Calculations on MgVI4 (R-3m) (+3.6% uniaxial strain along [11-20]) with PET-OMat-S+D3(BJ) (machine-learned potential) (remark: without LO-TO splitting) yield a highest zone-center phonon frequency of 280 cm-1.

With PBE0, we obtain for BiCs2OF5 (I4mm) (remark: without LO-TO splitting) a highest zone-center phonon frequency of 701 cm-1.

Calculations on ilmenite-type NbLiO3 (+4.5% shear, axes [1-100] and [11-20]) with HISS (remark: without LO-TO splitting) yield a highest zone-center phonon frequency of 835 cm-1. Experiment gives unstrained NbLiO3 (R-3) a highest zone-centre phonon of 738 cm⁻¹ (powder, Raman scattering).

Calculations on PbCdSSe (C2/m) with SevenNet-0 (machine-learned potential) (remark: without LO-TO splitting) yield a highest zone-center phonon frequency of 213 cm-1.